* Ti2FePt9 [P4/mmm]: LDA (remark: not the ground state) N(E) within ~0.4 eV of E_F 0.774 states/eV per atom, spin polarization around the Fermi energy -31.34 %, largest single-site spin moment (m_max) 3.228 μB
* Rh5PtAl6 [Cmmm]: MS0 N(E) within ~0.4 eV of E_F 0.286 states/eV per atom
* MnPt7 [R-3m]: r²SCAN (remark: doubtful) N(E) within ~0.4 eV of E_F 0.958 states/eV per atom
* C12H12Cl4AgN2 [P-1]: LDA (remark: doubtful: a missing or small moment may come from starting with too little spin, or none) N(E) within ~0.4 eV of E_F 0.085 states/eV per atom
* Mn2FePt9 [P-3m1]: r2SCAN+rVV10 N(E) within ~0.4 eV of E_F 0.618 states/eV per atom, spin polarization around the Fermi energy 10.05 %, largest single-site spin moment (m_max) 4.122 μB
* NbHfPt2Se8 [C2/m]: r2SCAN+rVV10 N(E) within ~0.4 eV of E_F 0.265 states/eV per atom
* Bi2Ta2O7 [Fd-3m], using the Bi2Ir2O7 cell parameters: GGA-PBEsol N(E) within ~0.4 eV of E_F 0.497 states/eV per atom
* Ti2Co5NiAl4 [I4/mmm], ε_[001] = +0.5%, uniaxial: OFR2 N(E) within ~0.4 eV of E_F 0.694 states/eV per atom
* Ti5NbIr6 [Immm]: vdW-DF3-opt1 N(E) within ~0.4 eV of E_F 0.621 states/eV per atom
* YCo3 [R-3m]: r²SCAN N(E) within ~0.4 eV of E_F 1.034 states/eV per atom, spin polarization around the Fermi energy -65.92 %, largest single-site spin moment (m_max) 1.690 μB [lab value: ordered moment 0.8 μB (single crystal, for Co, polarised neutron diffraction)]
* Pb3CGe2 [P-4m2]: HSE06 N(E) within ~0.4 eV of E_F 0.174 states/eV per atom
* Fe2Co2Pd5Au3 [Cm]: GGA-PBEsol N(E) within ~0.4 eV of E_F 0.868 states/eV per atom, spin polarization around the Fermi energy -60.15 %, largest single-site spin moment (m_max) 3.114 μB